DFT-PBEsol predicts that Mo41C38 [Imm2, no. 44] has a volume per atom of 10.4 Å³ per atom.

DFT (r2SCAN) predicts that Ta3CoGe2C [Fd-3m] has a volume per atom of 13.7 Å³ per atom.

DFT (r2SCAN) gives barium orthoborate [R-3c, no. 167] a volume per atom of 16.1 Å³ per atom.

DFT (r2SCAN) gives Zr5Pd5Cu2Au8 [P2/c, no. 13] a volume per atom of 17.0 Å³ per atom.

DFT (r2SCAN) gives Ni2CuAl [P-3m1, no. 164] a volume per atom of 11.3 Å³ per atom.

hybrid DFT (HSE06) gives La3Sc2Al2BO12 [I4_1/acd, no. 142] a volume per atom of 12.3 Å³ per atom.

DFT (r2SCAN) predicts that Bi2ZnO5 [Pbca, no. 61] has a volume per atom of 13.9 Å³ per atom.

DFT (r2SCAN) gives LuTiSi [P4/nmm, no. 129] a volume per atom of 19.4 Å³ per atom.

DFT (r2SCAN) predicts that KAg3Mg4P4O16 [P6_3, no. 173] has a volume per atom of 13.2 Å³ per atom.

DFT (r2SCAN) predicts that GaReO5 [P2_12_12_1, no. 19] has a volume per atom of 15.7 Å³ per atom.

DFT (r2SCAN) gives Pd5B2 [P-3m1] a volume per atom of 12.8 Å³ per atom. Measurements on Pd5B2 (C2/c) find a volume of 12.26 Å³/atom (diffraction).

DFT (r2SCAN) gives boron fluoride oxide [Pca2_1, no. 29] a volume per atom of 9.6 Å³ per atom.

r²SCAN+U+rVV10 gives LiCuO2 [P2_1/m, no. 11] a volume per atom of 9.7 Å³ per atom.

hybrid DFT (HSE06) predicts that BeSiN2 [Pca21] has a volume per atom of 8.3 Å³ per atom. As measured, BeSiN2 (Pna21) has a volume of 8.36 Å³/atom (diffraction).

r²SCAN+rVV10 gives Tl4AlBr3Cl4 [P63] a volume per atom of 31.6 Å³ per atom.

DFT (r2SCAN) gives Fe2NiPd [Pmma, no. 51] a volume per atom of 12.6 Å³ per atom.